Simulation summary

orthorhombic LiNO2 (space group Amm2) | r²SCAN | crystal density: 1.822 g cm⁻³ | mean nearest-neighbour distance: 1.455 Å | cell length a: 2.925 Å | cell length b: 4.937 Å | length of lattice vector c: 6.683 Å | average of the 10 shortest interatomic distances from the Li site: 2.578 Å
tetragonal GaRh2BaAs (space group I4mm), ε_biax = -0.5% in the (100) plane | SevenNet-0 (machine-learned potential) | lowest optical-branch frequency at the BZ center (negative for an imaginary mode): 60.49 cm^-1
K3NbS4 (space group I-43m) | GGA-PBEsol | directionally averaged hole effective mass (harmonic mean): 1.243 m0
rhombohedral MnPbF6 (space group R-3), at the lattice parameters of PbReF6 | HSE (remark: doubtful) | net magnetic moment μ: 0.4 Bohr magnetons per atom
monoclinic PbNa2GeSe4 (space group Cm) | r²SCAN | electron effective mass m*: 0.37 m0
α-mercury sulfide | r2SCAN+D3(BJ) | V/N: 24 A^3/atom [lab value: volume = 23.55 Å³/atom (diffraction)]
monoclinic Fe2Y2CSi2 (space group C2/m), 1.5 GPa | HSE | N(E) within ~0.2 eV of EF: 0.270 states/eV per atom
monoclinic PbSnRh10 (space group C2/m), ε_[100] = +2%, uniaxial | r²SCAN | cell length a: 7.941 Å | cell length b: 7.780 Å | length of lattice vector c: 6.139 Å | crystal density: 12.54 g cm⁻³ | mean nearest-neighbour distance: 2.696 Å | smallest first-neighbour distance of rhodium: 2.651 Å
rhombohedral Zn4BeS4Te (space group R3m), ε_[11-20] = -2.4%, uniaxial | HSE | cell length a: 3.866 Å | length of lattice vector c: 47.77 Å | crystal density: 4.314 g cm⁻³ | mean nearest-neighbour distance: 2.299 Å | smallest first-neighbour distance of beryllium: 2.081 Å | longest center-to-vertex distance in the Be coordination polyhedron: 2.354 Å
orthorhombic Pb3Pt5 (space group Cmmm) | HSE | computed bandgap: 0.0 eV
orthorhombic ordered Sn0.5Ge0.25Si0.25 (space group Pmm2), ε_[010] = -2.25%, uniaxial | SevenNet-0 (machine-learned potential) | strain energy Es: 1.729 meV/atom | uniaxial normal stress (compression negative): -0.804 GPa
ZrSnPt3Se10 (space group P3m1), at 1.5 GPa | OFR2 | N(E) within ~0.4 eV of EF: 0.180 states/eV per atom
monoclinic ordered CsNa1.5Li0.5Sb0.5As0.5 (space group Pm) | HSE | crystal density: 3.198 g cm⁻³ | mean nearest-neighbour distance: 3.130 Å | cell length a: 7.374 Å | cell length b: 5.128 Å | length of lattice vector c: 7.395 Å | interaxial angle β in the conventional cell: 90.94 degrees
orthorhombic InSe (indium monoselenide) (space group Pnnm) | PET-MAD-S 1.6 (machine-learned potential) | κl,avg (300 K): 4.888 W m-1 K-1 | average lattice thermal conductivity of the isotopically pure crystal at 300 K: 4.961 W m-1 K-1 [lab value: InSe (R3m): thermal conductivity = 0.76 W/(m K) (along c, 295 K, time-domain thermoreflectance)]
tetragonal ordered Ca4Sn0.5Ge0.5P (space group I4/mmm), 3 GPa | r²SCAN | N(E) within ~0.4 eV of EF: 0.346 states/eV per atom
thortveitite-type lutetium pyrosilicate, ε_biax = +1.5% in the (100) plane | r²SCAN | computed bandgap: 5.3 eV [lab value: unstrained Lu2Si2O7 (C2/m): optical gap = 7.15 eV (10 K, exciton peak in synchrotron VUV luminescence excitation)]